Simulation summary

r²SCAN+U gives Tutton salt Tl2Ni(SeO4)2·6H2O an EFG tensor eigenvalue Vzz for Tl of -3.81 ×10²¹ V/m², an EFG asymmetry parameter η at the Tl site of 0.80, an EFG tensor eigenvalue Vzz for Ni of -2.53 ×10²¹ V/m², an EFG asymmetry parameter η at the Ni site of 0.30, an absolute value of eQV_zz/h at the nickel nucleus of 9.89 MHz and a highest ν_NQR(Ni) of 5.02 MHz. r²SCAN predicts that Ti3Zn2In2 in Cmmm, No. 65 has an EFG tensor eigenvalue Vzz for Zn of 3.48 ×10²¹ V/m², an EFG asymmetry parameter η at the Zn site of 0.71, an absolute value of eQV_zz/h at the zinc nucleus of 10.3 MHz, a highest ν_NQR(Zn) of 2.85 MHz, an EFG tensor eigenvalue Vzz for In of -11.6 ×10²¹ V/m² and an EFG asymmetry parameter η at the In site of 0.39. r²SCAN gives ScMnCoP2 in I-4m2, No. 119 an EFG tensor eigenvalue Vzz for Sc of -1.87 ×10²¹ V/m², an EFG asymmetry parameter η at the Sc site of 0.00, an absolute value of eQV_zz/h at the scandium nucleus of 9.93 MHz, a highest ν_NQR(Sc) of 2.13 MHz, an EFG tensor eigenvalue Vzz for Mn of -0.11 ×10²¹ V/m² and an EFG asymmetry parameter η at the Mn site of 0.00. r²SCAN+rVV10 gives AgGaTeSe in Cc, No. 9 an EFG tensor eigenvalue Vzz for Te of -30.1 ×10²¹ V/m², an EFG asymmetry parameter η at the Te site of 0.70, an EFG tensor eigenvalue Vzz for Se of -17.2 ×10²¹ V/m² and an EFG asymmetry parameter η at the Se site of 0.88. r²SCAN predicts that ScNiZn11 in C2/m, No. 12 has an EFG tensor eigenvalue Vzz for Sc of -0.92 ×10²¹ V/m², an EFG asymmetry parameter η at the Sc site of 0.10, an absolute value of eQV_zz/h at the scandium nucleus of 4.88 MHz, a highest ν_NQR(Sc) of 1.04 MHz, an EFG tensor eigenvalue Vzz for Ni of 1.16 ×10²¹ V/m² and an EFG asymmetry parameter η at the Ni site of 0.18. r²SCAN predicts that La2Pd4InGa3 in P-4m2, No. 115 has an EFG tensor eigenvalue Vzz for La of 4.18 ×10²¹ V/m², an EFG asymmetry parameter η at the La site of 0.09, an absolute value of eQV_zz/h at the lanthanum nucleus of 20.8 MHz, a highest ν_NQR(La) of 4.46 MHz, an EFG tensor eigenvalue Vzz for In of -5.23 ×10²¹ V/m² and an EFG asymmetry parameter η at the In site of 0.00. r²SCAN+rVV10 predicts that C6H5IO in P2_12_12_1, No. 19 has an EFG tensor eigenvalue Vzz for O of 14.6 ×10²¹ V/m², an EFG asymmetry parameter η at the O site of 0.92, an absolute value of eQV_zz/h at the oxygen nucleus of 9.03 MHz, a highest ν_NQR(O) of 2.42 MHz, an EFG tensor eigenvalue Vzz for I of 107 ×10²¹ V/m² and an EFG asymmetry parameter η at the I site of 0.07. r²SCAN+U gives Ni(VO)2(PO4)2 in P2_1/c, No. 14 an EFG tensor eigenvalue Vzz for Ni of -1.78 ×10²¹ V/m², an EFG asymmetry parameter η at the Ni site of 0.27, an absolute value of eQV_zz/h at the nickel nucleus of 6.97 MHz, a highest ν_NQR(Ni) of 3.53 MHz, an EFG tensor eigenvalue Vzz for V of 7.57 ×10²¹ V/m² and an EFG asymmetry parameter η at the V site of 0.16. r²SCAN+U gives Tl2UBr2Cl4 in C2/m, No. 12 an EFG tensor eigenvalue Vzz for Tl of -4.81 ×10²¹ V/m², an EFG asymmetry parameter η at the Tl site of 0.72, an EFG tensor eigenvalue Vzz for Br of 5.01 ×10²¹ V/m², an EFG asymmetry parameter η at the Br site of 0.05, an absolute value of eQV_zz/h at the bromine nucleus of 37.4 MHz and a highest ν_NQR(Br) of 18.7 MHz. r²SCAN predicts that rubidium perchlorate (RbClO4) in Pnma, No. 62 has an EFG tensor eigenvalue Vzz for Rb of -1.75 ×10²¹ V/m², an EFG asymmetry parameter η at the Rb site of 0.27, an absolute value of eQV_zz/h at the rubidium nucleus of 5.65 MHz, a highest ν_NQR(Rb) of 2.86 MHz, an EFG tensor eigenvalue Vzz for Cl of 0.21 ×10²¹ V/m² and an EFG asymmetry parameter η at the Cl site of 0.93. Measurements on RbClO4 (Pnma) find a field gradient asymmetry of 0.21 (for Rb, by nuclear magnetic resonance, on a single crystal) and a quadrupole coupling of 3.3 MHz (for Rb, for ⁸⁷Rb, by nuclear magnetic resonance, on a single crystal). r²SCAN+U gives sidorenkite (sodium manganese carbonophosphate) an EFG tensor eigenvalue Vzz for P of 0.39 ×10²¹ V/m² and an EFG asymmetry parameter η at the P site of 0.37. r²SCAN predicts that SrSnGe in P6_3/mmc, No. 194 has an EFG tensor eigenvalue Vzz for Sn of -10.2 ×10²¹ V/m², an EFG asymmetry parameter η at the Sn site of 0.00, an EFG tensor eigenvalue Vzz for Ge of -3.23 ×10²¹ V/m², an EFG asymmetry parameter η at the Ge site of 0.00, an absolute value of eQV_zz/h at the germanium nucleus of 15.3 MHz and a highest ν_NQR(Ge) of 2.55 MHz. r²SCAN predicts that Ti2PdGe2 in C2/m has an EFG tensor eigenvalue Vzz for Pd of -2.46 ×10²¹ V/m², an EFG asymmetry parameter η at the Pd site of 0.32, an absolute value of eQV_zz/h at the palladium nucleus of 39.3 MHz and a highest ν_NQR(Pd) of 11.6 MHz. r²SCAN gives Ca2Rh3CuSn4 in P-4m2, No. 115 an EFG tensor eigenvalue Vzz for Ca of 0.99 ×10²¹ V/m², an EFG asymmetry parameter η at the Ca site of 0.48, an absolute value of eQV_zz/h at the calcium nucleus of 0.978 MHz, a highest ν_NQR(Ca) of 0.205 MHz, an EFG tensor eigenvalue Vzz for Cu of 2.45 ×10²¹ V/m² and an EFG asymmetry parameter η at the Cu site of 0.00. r²SCAN gives NiPd2Al3 in P4/mmm an EFG tensor eigenvalue Vzz for Ni of -0.31 ×10²¹ V/m², an EFG asymmetry parameter η at the Ni site of 0.00, an absolute value of eQV_zz/h at the nickel nucleus of 1.20 MHz, a highest ν_NQR(Ni) of 0.598 MHz, an EFG tensor eigenvalue Vzz for Pd of 1.20 ×10²¹ V/m² and an EFG asymmetry parameter η at the Pd site of 0.00. r²SCAN gives LaMn2GeC in Cmcm, No. 63 an EFG tensor eigenvalue Vzz for C of -2.14 ×10²¹ V/m² and an EFG asymmetry parameter η at the C site of 0.30.